Crystal; Space group; Case; observed; Method; Remark; Result
ordered Lu2S2Te0.5Se0.5; C2/m; -; -; PBEsol; -; "transverse elastic wave velocity in the polycrystal 2.123 km/s; ΘD (elastic) 237.2 K"
CsBe4P2As; P4/mmm; -; -; PBEsol; -; atomic volume 17.2 Å^3/atom
Fe4Ir; I4/m; +3% uniaxial strain along [110], other dimensions held; -; SevenNet-0 (machine-learned potential); -; lowest q = 0 optical phonon frequency ν_opt (minus sign if imaginary) 104.2 1/cm
Mg4Zn2S4TeSe; Cm; +4.5% shear strain between [001] and [010]; -; HSE06; without LO-TO splitting; highest Γ-point phonon frequency 350 1/cm
BaLuCuSe3; Cmcm; -; -; HSE06; without LO-TO splitting; highest Γ-point phonon frequency 187 1/cm
VGe2; I4/mmm; -; -; PET-MAD-S 1.6 (machine-learned potential); -; atomic volume 14.3 Å^3/atom
Pb4SnS4Se; R-3m; +1% biaxial strain in the (0001) plane; -; PBEsol; -; calculated energy band gap 0.00 eV
GaAlNP; R3m; at 2 GPa; -; LDA; -; atomic volume 15.0 Å^3/atom
tetragonal ZnP2; -; +3% shear strain between [001] and [100]; unstrained ZnP2 (P41212): refractive index 3.115 (single crystal, at 632.8 nm, along c, 293 K); PBEsol; -; "lowest q = 0 optical phonon frequency ν_opt (minus sign if imaginary) 57.36 1/cm; mean high-frequency relative permittivity 10.34; mean long-wavelength refractive index 3.216"
ordered Al0.25In0.75P; Pm-3m; -; -; LDA; -; lowest q = 0 optical phonon frequency ν_opt (minus sign if imaginary) 46.55 1/cm
AgGaTe2; I-42d; +1.5% biaxial strain in the (110) plane; unstrained AgGaTe2 (chalcopyrite, I-42d): band gap 1.32 eV (300 K); HSE06; -; "calculated direct gap Eg,dir 1.141 eV; strain-induced change in total energy 3.370 meV atom⁻¹; mean in-plane stress σ∥ (positive = tensile) 1.152 GPa"
Sc4PdNi2Cu; R-3m; +1% biaxial strain in the (10-10) plane; -; GAM; -; atomic volume 17.7 Å^3/atom
TiSi3C4; P3m1; at 2.5 GPa; -; DD-RSH-CAM; -; calculated direct gap Eg,dir 2.224 eV
ordered PbS0.75Se0.25; C2/m; -; -; AM05; -; enthalpy of formation -0.51 eV/atom
BaCu4As2; R-3m; -; volume 18.09 Å³/atom (diffraction); r²SCAN; -; atomic volume 17.9 Å^3/atom
ordered Mg0.2Hg0.8S0.8Se0.2; R3m; -0.8% biaxial strain in the (0001) plane; -; HSE06; -; calculated energy band gap 0.77 eV